{"compound": "Cs2RbGaBr4", "space_group": "Imma, orthorhombic", "method": "r2SCAN with spin–orbit coupling", "electronic band gap at the r2SCAN+SOC level [eV]": 3.62}
{"compound": "NaZn2BO4", "space_group": "I-42m, tetragonal", "method": "r2SCAN with spin–orbit coupling", "electronic band gap at the r2SCAN+SOC level [eV]": 3.09}
{"compound": "BaSr(SeO3)2", "space_group": "R-3, rhombohedral", "method": "r2SCAN with spin–orbit coupling", "electronic band gap at the r2SCAN+SOC level [eV]": 4.71}
{"compound": "SrCa2AsN", "space_group": "P4/mmm", "method": "r2SCAN with spin–orbit coupling", "electronic band gap at the r2SCAN+SOC level [eV]": 0.65}
{"compound": "Ba3ZnON2", "space_group": "P4/mmm, tetragonal", "method": "r2SCAN with spin–orbit coupling", "electronic band gap at the r2SCAN+SOC level [eV]": 0.59}
{"compound": "LiBiIn2O6", "space_group": "R3, rhombohedral", "method": "r2SCAN with spin–orbit coupling", "electronic band gap at the r2SCAN+SOC level [eV]": 1.53}
{"compound": "C26H6F10N2", "space_group": "P-1, triclinic", "method": "r2SCAN with spin–orbit coupling", "electronic band gap at the r2SCAN+SOC level [eV]": 2.79}
{"compound": "NaLiBe2F6", "space_group": "C2/c, monoclinic", "method": "r2SCAN with spin–orbit coupling", "electronic band gap at the r2SCAN+SOC level [eV]": 8.51}
{"compound": "Rb2TiBr2Cl4", "space_group": "I4/mmm, tetragonal", "method": "r2SCAN with spin–orbit coupling", "electronic band gap at the r2SCAN+SOC level [eV]": 1.89}
{"compound": "TlY(SeO4)2", "space_group": "P-3m1, trigonal", "method": "r2SCAN with spin–orbit coupling", "electronic band gap at the r2SCAN+SOC level [eV]": 4.75}
{"compound": "hexagonal Y2O2S", "space_group": "P-3m1", "method": "r2SCAN with spin–orbit coupling", "electronic band gap at the r2SCAN+SOC level [eV]": 3.38, "experiment": "band gap = 4.8 eV"}
{"compound": "MgPbAt4", "space_group": "C2/m, monoclinic", "method": "r2SCAN with spin–orbit coupling", "electronic band gap at the r2SCAN+SOC level [eV]": 1.34}
{"compound": "bischofite (MgCl2·6H2O)", "method": "r2SCAN with spin–orbit coupling", "electronic band gap at the r2SCAN+SOC level [eV]": 5.62}
{"compound": "Ba4AgSb3O12", "space_group": "Im-3m", "method": "r2SCAN with spin–orbit coupling", "electronic band gap at the r2SCAN+SOC level [eV]": 0.40}
{"compound": "Ca(BC4N4)2·3H2O", "space_group": "P-1", "method": "r2SCAN with spin–orbit coupling", "electronic band gap at the r2SCAN+SOC level [eV]": 5.85}
{"compound": "CsNa2GaF6", "space_group": "R3, rhombohedral", "method": "r2SCAN with spin–orbit coupling", "electronic band gap at the r2SCAN+SOC level [eV]": 6.67}
{"compound": "Ba2AlSiP", "space_group": "P21/m", "method": "r2SCAN with spin–orbit coupling", "electronic band gap at the r2SCAN+SOC level [eV]": 0.38}
{"compound": "Ba3SiO", "space_group": "Pnma, orthorhombic", "method": "r2SCAN with spin–orbit coupling", "electronic band gap at the r2SCAN+SOC level [eV]": 0.43, "experiment": "band gap = 0.62 eV (orthorhombic inverse perovskite, ceramic, 300 K, diffuse reflectance)"}
{"compound": "C20H18N4O4", "space_group": "P-1", "method": "r2SCAN with spin–orbit coupling", "electronic band gap at the r2SCAN+SOC level [eV]": 2.77}
{"compound": "KHTeO3", "space_group": "P-1, triclinic", "method": "r2SCAN with spin–orbit coupling", "electronic band gap at the r2SCAN+SOC level [eV]": 3.76}
{"compound": "Sr2OBr2", "space_group": "Ibam, orthorhombic", "method": "r2SCAN with spin–orbit coupling", "electronic band gap at the r2SCAN+SOC level [eV]": 4.01}
{"compound": "Cu3ScS3", "space_group": "R-3, rhombohedral", "method": "r2SCAN with spin–orbit coupling", "electronic band gap at the r2SCAN+SOC level [eV]": 1.19, "experiment": "Cu3ScS3 (trigonal, P-3): band gap = 1.86 eV (thermal gap from conductivity)"}
{"compound": "Ca3SbP", "space_group": "Cmcm, orthorhombic", "method": "r2SCAN with spin–orbit coupling", "electronic band gap at the r2SCAN+SOC level [eV]": 0.80}
{"compound": "K2Pb3F8", "space_group": "C2/m", "method": "r2SCAN with spin–orbit coupling", "electronic band gap at the r2SCAN+SOC level [eV]": 3.40}